Calculated properties

| Formula | Symmetry | System | Method | Calculated band gap [eV] | experimental value |
|---|---|---|---|---|---|
| calcium zirconium nitride Ca2Zr2N5 | P4/mmm | - | SG4 | 0.00 | - |
| MgZnNa4Si2Se8 | Amm2 | at 3 GPa | HSE12s | 2.44 | - |
| zinc sulfide ZnS | P6_3mc | (0001) plane strained biaxially by +1% | DFT-PBEsol | 2.00 | unstrained ZnS (F-43m): band gap = 3.7 eV (295 K, optical transmission) |
| Mo-Co-Al compound Mo2CoAl3 | R-3m | - | v2-sregTM | 0.00 | - |
| HfNi6Ge6 | P6/mmm | -0.75% biaxial strain in the (0001) plane | PBEsol+SOC | 0.00 | - |
| silver manganese titanium sulfide AgMnTiS4 | Imma | +3% biaxial (001) strain at constant perpendicular cell length | PBEsol+DMFT | 0.00 | - |
| copper aluminum gallium selenide Cu3Al2GaSe6 | C2 | in the Cu3Al2InSe6 lattice | GAM | 0.63 | - |
| Mo-Au compound Mo2Au | I4/mmm | in the Ta2Au lattice | OFR2 | 0.00 | - |
| Zr-Ni-Cd compound ZrNi2Cd3 | P6/mmm | - | PBEsol+DMFT | 0.00 | - |
| NiAs-type NbS | P6_3/mmc | - | vdW-DF2 | 0.00 | - |
| calcium manganese oxide Ca2MnO3 | Immm | - | DFT (LDA) | 1.27 | - |
| AgBC4N4 | P-43m | under 6 GPa | DFT-r2SCAN | 4.43 | - |